Computed values

Formula	Symmetry	System	Functional	Remark	Result	measured
SnSi3O8	Immm	-	PBE+D3	-	effective mass of electrons 0.32 m₀	-
Bi2O3	Fd-3m	-	LDA	-	mean atomic volume 17.0 Å³ per atom	Bi2O3 (P-421c): volume = 16.91 Å³/atom (diffraction)
BiGaFe3	R-3m	(0001)-plane biaxial strain: +0.8%	PBE	-	calculated energy gap 0.00 eV	-
Al2InScO6	R3	(11-20)-plane biaxial strain: +2%	HSE06	doubtful: the step to a band edge, which was taken from another method's bands, may not hold here	calculated energy gap 5.14 eV	-
Al2GaPAs2	P3m1	(0001)-plane biaxial strain: +1%	PET-OMat-S (machine-learned potential)	-	strain energy 2.197 meV/atom; mean in-plane stress σ_∥ (positive = tensile) 1.539 GPa	-
GeSnO4	Cmmm	ε_[010] = +3%, uniaxial	GW (G₀W₀@PBE)	-	calculated smallest direct gap 2.426 eV	-
WMoO6	P21/m	+3% biaxial strain in the (001) plane	WC	-	effective mass of electrons 0.80 m₀	-
WMo2ReS8	-	sheet	PBE	-	vacuum work function 4.31 eV	-
Au5Sn	R32	-	r2SCAN+D3(BJ)	-	electronic DOS in a window of about ±0.2 eV centered on the Fermi energy 0.264 states/eV per atom	-
Mo10Ge3Si3	Fmm2	ε_[100] = -1.2%, uniaxial	PET-OMat-S (machine-learned potential)	-	strain energy 2.516 meV/atom; uniaxial stress σ (positive in tension) -4.245 GPa	-
LaSrKTeO6	F-43m	-	r2SCAN	doubtful	hole conductivity effective mass (directional harmonic mean) 1.772 m₀	-
NiCo4Si10	Immm	(001)-plane biaxial strain: -1.6%	MACE-MPA-0 (machine-learned potential)	-	mean atomic volume 12.8 Å³ per atom	-
Nb2LiNaO6	R3	(11-20)-plane biaxial strain: -1.5%	PET-OMat-S (machine-learned potential)	-	mean atomic volume 12.3 Å³ per atom	-
AlVO3	R32	-	PBEsol	doubtful: the average over energy may be far from the value at the Fermi level itself, and can even change the other way	electronic DOS in a window of about ±0.2 eV centered on the Fermi energy 0.496 states/eV per atom	-
Au2PbSe4	I4_1/a	-	MACE-MPA-0 (machine-learned potential)	-	mean atomic volume 26.6 Å³ per atom	-
fluorite-type NiSi2	-	ε_[111] = -2%, uniaxial	LDA	-	frequency of the lowest Γ-point optical mode (negative values denote imaginary frequencies) 312.6 cm⁻¹	-